Calculated properties

With GFN1-xTB (tight binding), we obtain for Al1 As1 Ga1 P1 in I212121 a mean atomic volume of 22.2 A^3/atom. With PBE, we obtain for Cs2MnF6 (caesium hexafluoromanganate(IV)) in Fm-3m a mean atomic volume of 21.7 A^3/atom. With PET-OMat-S+D3(BJ) (machine-learned potential), we obtain for Bi2 S1 Sb2 Se3 Te2 in Pm a mean atomic volume of 28.7 A^3/atom. Calculations on Si3GeS4Se4 in P1 with PET-OMAD-S+D3(BJ) (machine-learned potential) yield a mean atomic volume of 22.1 A^3/atom. Calculations on B4 N3 P1 in Cm with LDA yield a mean atomic volume of 7.1 A^3/atom. Calculations on matlockite-type BaFCl in P4/nmm with PET-MAD-S 1.6 (machine-learned potential) yield a mean atomic volume of 23.5 A^3/atom. In experiments on it, the volume is 23.25 Å³/atom (diffraction). With PET-MAD-S 1.6 (machine-learned potential), we obtain for ordered In0.75Ga0.25Te in I-42m a mean atomic volume of 32.0 A^3/atom. With PET-MAD-S 1.6+D3(BJ) (machine-learned potential), we obtain for rock-salt silver(I) chloride in Fm-3m a mean atomic volume of 20.9 A^3/atom. In experiments on it, the volume is 21.33 Å³/atom (diffraction).